DFT results

Formula	Symmetry	Case	Method	Volume per atom [Å^3/atom]	experiment
La4AgHgCu2Sb8	I-42m	-	PET-MAD-S 1.6 (machine-learned potential)	26	-
Ba3ZnP2S	P4/mmm	at 1.5 GPa	DFT-PBE	33	-
Zr3Si3Sb8	P-6	-	PET-OMAD-S (machine-learned potential)	23	-
YSc2Al2N5	R3m	(10-10)-plane biaxial strain: +0.75%	MACE-MPA-0+D3(BJ) (machine-learned potential)	11	-
ordered Sc0.625Al0.375N	R-3m	ε_[1-100] = -1.5%, uniaxial	DFT-r2SCAN	10	-
SrPbZrTiO6	F-43m	(001)-plane biaxial strain: +1.2%	PET-OMat-S+D3(BJ) (machine-learned potential)	13	-
Sn5SSe4	Immm	-	DFT-r2SCAN	27	-
CuPt-ordered In0.5Ga0.5As	-	(0001)-plane biaxial strain: -0.5%	DFT-PBE	26	-
Li2NbPO6	R3	-	SevenNet-l3i5 (machine-learned potential)	10	-
MgH2	Imma	Imma symmetry before relaxation	LAK	16	MgH2 (P42/mnm): volume 10.27 Å³/atom (diffraction)
MgVF5	C2/c	-	PBE+U	13	-
TaWRu	P3m1	-	PET-OMat-S (machine-learned potential)	16	-